formula, space group, case, method, remark, result, expt.
Ca3CoMnO6, "R-3c, #167", "neutral vacancy on the oxygen sublattice (V(O)), 44 atoms per supercell", BEEF-vdW, -, net μ_spin per cell 24 Bohr magnetons; largest local spin magnetic moment μ_spin 3.179 Bohr magnetons, -
LaGa3Al, I4mm, "(100) surface, 9.0 Å film", DFT-r2SCAN, -, electronic DOS in a window of about ±0.2 eV centered on the Fermi energy 0.314 states/eV per atom, -
AcCd2BiO6, "R3, #146", -, DFT-HSE06, -, computed gap between the highest occupied and lowest unoccupied levels 2.317 eV, -
X1-Lu2SiO5, -, "gallium atom occupying a silicon lattice site (Ga(Si)), 1/4 substitution", DFT-HSE06, -, computed largest Eg near the Fermi energy 3.829 eV; computed gap between the highest occupied and lowest unoccupied levels 1.965 eV; net μ_spin per cell 1 Bohr magnetons; largest local spin magnetic moment μ_spin 0.562 Bohr magnetons, undoped Lu2SiO5 (C2/c): optical gap = 6.6 eV (8 K)
Nb8W, "I4/mmm, #139", -, DFT-PBEsol, -, electronic DOS in a window of about ±0.2 eV centered on the Fermi energy 1.274 states/eV per atom; arithmetic mean of the Voigt and Reuss shear moduli 30.41 GPa; Young's modulus (Voigt–Reuss–Hill average) 86.66 GPa; stiffness matrix element C11 277.1 GPa; stiffness matrix element C12 148.4 GPa; stiffness matrix element C13 151.6 GPa, -
TaNb2MoS8, "Pmm2, #25", "neutral vacancy on the sulfur sublattice (V(S)) (site 1 of 4), supercell size: 24 atoms, reference: pure elements", HSE06+D3(BJ), doubtful: it includes the strain energy of another functional's geometry, energy of formation 3.62 eV, -
La3Pt2Si4, "C2/m, #12", "neutral lanthanum-on-platinum antisite defect (La(Pt)), supercell size: 27 atoms, reference: pure elements", PET-MAD-S 1.6 (machine-learned potential), -, energy of formation 4.02 eV, -
Rb2LaOsO6(110) surface, "Fm-3m, #225", d_slab = 6.0 Å, optB88-vdW, -, work function 3.40 eV, -
Mg9In2Al, "P4/mmm, #123", "neutral vacancy on the magnesium sublattice (V(Mg)) (site 1 of 4), 48 atoms per supercell", DFT-r2SCAN, -, electronic DOS in a window of about ±0.4 eV centered on the Fermi energy 0.392 states/eV per atom, -
LaCoNiAs2, -, "(100)-oriented film, roughly 8 angstroms thick", PBEsol+DMFT, -, largest screened d-shell local moment in the paramagnetic phase 0.476 Bohr magnetons; largest instantaneous d-electron local moment 1.448 Bohr magnetons; effective mass enhancement 1.400, -
LaNiAs2, P4/nmm, "(100) surface, 7.9 Å film", DFT-PBEsol, -, surface energy 0.98 J/m^2, -
Ge4SSe3, -, "tellurium atom occupying a selenium lattice site (Te(Se)) (site 1 of 2) in a sheet, with 16.7% tellurium", PBEsol+SOC, -, valence band maximum below the vacuum level 4.24 eV, -
MgH2OCl2(001) surface, "Pnma, #62", d_slab = 16.9 Å, PBEsol+D3(BJ), doubtful: it includes the strain energy of another functional's geometry, surface energy 1.05 J/m^2, -
CaH2PbO2Br2, "Cm, #8", "nitrogen atom occupying an oxygen lattice site (N(O)) (3-fold site), 1/8 substitution", DFT-PBEsol, doubtful: the result may have an error that comes from the set-up or the analysis, largest local spin magnetic moment μ_spin 0.182 Bohr magnetons, -
Pt2Cu4Al9, "R3, #146", -, DFT-r2SCAN, -, a-axis lattice constant 7.231 angstrom; c 15.02 angstrom, -
Au2Ag3, C2/m, "neutral Au vacancy, 30-atom cell", DFT-r2SCAN, -, electronic DOS in a window of about ±0.4 eV centered on the Fermi energy 0.242 states/eV per atom, -
YAuSi, "P31m, #157", "lithium atom occupying a gold lattice site (Li(Au)), 1/9 substitution", DFT-HSE06, -, substitutional energy 0.24 eV, -
In3Al4P2As5, Cm, "neutral Al vacancy (site 1 of 4), 42-atom cell", DFT-r2SCAN, -, average outward breathing displacement of the defect's nearest neighbours -0.125 angstrom; max. displacement of host atoms 0.283 angstrom, -
HfRhZn2, Cmm2, -, DFT-r2SCAN, -, computed E_gap 0.00 eV, -
MgPd2(100) surface, "Pnma, #62", d_slab = 10.9 Å, LDA (VWN), -, electronic DOS in a window of about ±0.2 eV centered on the Fermi energy 0.468 states/eV per atom, -
CaScPt2Ga2, "P-3m1, #164", "magnesium atom occupying a scandium lattice site (Mg(Sc)), 1/6 substitution", r2SCAN+SOC, doubtful: it includes the strain energy of another functional's geometry, substitutional energy 1.22 eV, -
Ca2Nb2O7, Fd-3m, -, GW (G0W0@HSE06), -, computed largest Eg near the Fermi energy 3.607 eV; computed gap between the highest occupied and lowest unoccupied levels 3.607 eV, Ca2Nb2O7 (phase not stated): band gap = 4.3 eV (powder)
WSSe, "Pnnm, #58", "atomically thin sheet, number of layers: 2", DFT (LDA), -, valence band maximum below the vacuum level 5.37 eV, -
RuRh4Pt4, -, "(100)-oriented film, thickness: approx. 8 Å, indexing: ordered cell, substitution: Pd for outermost Pt", vdW-DF3-opt1, -, computed E_gap 0.00 eV, -